Simulation summary

DFT-LDA run on Mg3BN3 [P4/mmm] (remark: without LO-TO splitting) finished: highest-frequency Γ mode without LO–TO splitting = 1774 1/cm
PET-OMat-S (machine-learned potential) run on L12 Rh3Nb, -1% isotropic strain within the (111) plane (remark: without LO-TO splitting) finished: highest-frequency Γ mode without LO–TO splitting = 223 1/cm
PET-MAD-S 1.6+D3(BJ) (machine-learned potential) run on ordered Cd0.375Hg0.25Zn0.375S [P3m1], -2% isotropic strain within the (0001) plane (remark: without LO-TO splitting) finished: highest-frequency Γ mode without LO–TO splitting = 351 1/cm
PBEsol+D3(BJ) run on wurtzite InSb, under +4.5% shear between [0001] and [1-100] (remark: doubtful: differences from other cells or methods may come from unequal k-meshes, smearings or other settings; without LO-TO splitting) finished: highest-frequency Γ mode without LO–TO splitting = 183 1/cm [observed: unstrained InSb (zinc blende, F-43m): highest zone-centre phonon = 180 cm⁻¹ (Raman spectroscopy)]
MACE-MPA-0 (machine-learned potential) run on In3Al2As5 [R3m], +1.5% uniaxial strain along [0001] (remark: without LO-TO splitting) finished: highest-frequency Γ mode without LO–TO splitting = 327 1/cm
HSE run on tetragonal rutile SnO2, uniaxially strained by +0.8% along [110] (remark: without LO-TO splitting) finished: highest-frequency Γ mode without LO–TO splitting = 769 1/cm [observed: unstrained SnO2 (rutile (cassiterite), P42/mnm): highest zone-centre phonon = 773 cm⁻¹ (Raman)]
r²SCAN run on CuLuSi [P6_3mc], under biaxial strain of +3% in the (0001) plane, other dimensions fixed (remark: without LO-TO splitting) finished: highest-frequency Γ mode without LO–TO splitting = 285 1/cm
GGA-PBEsol run on AuPtAg10 [Fmmm], under biaxial strain of +3% in the (100) plane, other dimensions fixed (remark: without LO-TO splitting) finished: highest-frequency Γ mode without LO–TO splitting = 162 1/cm
GGA-PBEsol run on Cd2Si2PSb3 [C2] (remark: without LO-TO splitting) finished: highest-frequency Γ mode without LO–TO splitting = 428 1/cm
MACE-MPA-0 (machine-learned potential) run on Zn2Ba3As4 [C2/m], constrained to the Ba3Zn2P4 lattice (remark: without LO-TO splitting) finished: highest-frequency Γ mode without LO–TO splitting = 246 1/cm
r²SCAN run on Mg2Cd2S3Se [P3m1] (remark: without LO-TO splitting) finished: highest-frequency Γ mode without LO–TO splitting = 370 1/cm
r²SCAN run on orthorhombic tridymite (SiO2) [C222_1], at 3 GPa (remark: without LO-TO splitting) finished: highest-frequency Γ mode without LO–TO splitting = 1272 1/cm [observed: SiO2 (rutile (stishovite), P42/mnm) at ambient pressure: highest zone-centre phonon = 967 cm⁻¹ (Raman scattering)]
GGA-PBEsol run on Ti3Sb [Cmcm] (remark: without LO-TO splitting) finished: highest-frequency Γ mode without LO–TO splitting = 284 1/cm
PET-MAD-S 1.6+D3(BJ) (machine-learned potential) run on ordered GaTe0.125Se0.875 [P3m1], uniaxial strain ∥ [11-20]: +1.5%, transverse dimensions constant (remark: without LO-TO splitting) finished: highest-frequency Γ mode without LO–TO splitting = 305 1/cm
GGA-PBEsol run on Sr2LiNSe [P4/mmm] (remark: without LO-TO splitting) finished: highest-frequency Γ mode without LO–TO splitting = 532 1/cm
r2SCAN+D3(BJ) run on ordered W0.25Mo0.75S0.25Se1.75 [P3m1], at 6 GPa (remark: without LO-TO splitting) finished: highest-frequency Γ mode without LO–TO splitting = 454 1/cm